CuAlBr4 (P-42c): calculated and measured properties

### Lattice constant c
| source | value | notes |
|---|---|---|
| r²SCAN | 10.55 Å | calculated |
| experiment | 10.605 Å | single crystal, single-crystal X-ray diffraction |